Simulation summary

Q: What does optB88-vdW give for the (001) surface plane of NaCl-type KH (11.2 Å film) (remark: doubtful)?
A: The theoretical minimum direct band gap is 3.644 eV.

Task: estimate the HSE03 result for Zn2STe (P3m1).
Answer: theoretical minimum direct band gap 1.087 eV

In the lab, ZrO2 (tetragonal, P42/nmc) shows a smallest direct gap of 5.87 eV (film, nanostructure, 5 nm layers in Al2O3 nanolaminate, Al2O3 absorption subtracted, optical transmission and reflection).
Q: What does PBE give for the (100) surface plane of t-ZrO$_{2}$ (3.6 Å film)?
A: The theoretical minimum direct band gap is 3.659 eV.

Experimentally, GeO2 (P42/mnm) has a band gap of 4.68 eV (rutile, 10 K, optical absorption).
Task: estimate the r²SCAN result for rutile GeO$_{2}$ (#136).
Answer: theoretical minimum direct band gap 2.514 eV

Q: What does PBEsol give for the (110) surface of Sr2InPO6 (Fm-3m) (8.2 Å film)?
A: The theoretical minimum direct band gap is 0.156 eV.

Q: What does HSE06@PBE give for the (001) surface of AgP2 (P21/c) (14.2 Å film) (remark: doubtful: the step to a band edge, which was taken from another method's bands, may not hold here)?
A: The theoretical minimum direct band gap is 0.719 eV.

Task: estimate the PBE0@PBE result for Ba1 O6 Sb2 (#162).
Answer: theoretical minimum direct band gap 5.319 eV

Q: What does r²SCAN+D4 give for the (11-20) surface of HgZnTe2 (R3m) (6.7 Å film)?
A: The theoretical minimum direct band gap is 1.391 eV.

Experimentally, bulk GaCuO2 (Pna21) has a band gap of 1.47 eV (powder, diffuse reflectance absorption edge).
Task: estimate the HSE06+D3(BJ) result for the (10$\bar{1}$0) surface plane of 2H-GaCuO$_{2}$ (7.9 Å film).
Answer: theoretical minimum direct band gap 2.588 eV

Q: What does r²SCAN0+D4 give for Cl5 K2 Na3 (#139)?
A: The theoretical minimum direct band gap is 7.447 eV.

Task: estimate the rev-vdW-DF2 result for a sheet of WMoO6 (Pm) (2 layers).
Answer: theoretical minimum direct band gap 1.627 eV

Q: What does r²SCAN+D4 give for a sheet of S1 Sb2 Se1 Te1 (#160) (1 layer)?
A: The theoretical minimum direct band gap is 1.196 eV.

Q: What does PBEsol give for the (11$\bar{2}$0) surface plane of C1 Ga2 O1 (#160) (6.6 Å film) (remark: doubtful: the gap is so narrow that the bands may be crossed or inverted)?
A: The theoretical minimum direct band gap is 0.275 eV.

Task: estimate the PBEsol result for cubic ZrOS.
Answer: theoretical minimum direct band gap 3.038 eV

When AlSb (F-43m) is measured, the smallest direct gap is 2.2 eV (zincblende, 300 K).
Task: estimate the HSE06 result for zinc-blende AlSb.
Answer: theoretical minimum direct band gap 2.041 eV

In experiments on Al0.40Ga0.60As (alloy, F-43m), the band gap is 1.92 eV (film, 296 K, band-edge photoluminescence peak energy, composition by AES).
Q: What does HSE06@PBE give for the (010) surface plane of Al2 As5 Ga3 (#8) (8.1 Å film)?
A: The theoretical minimum direct band gap is 1.979 eV.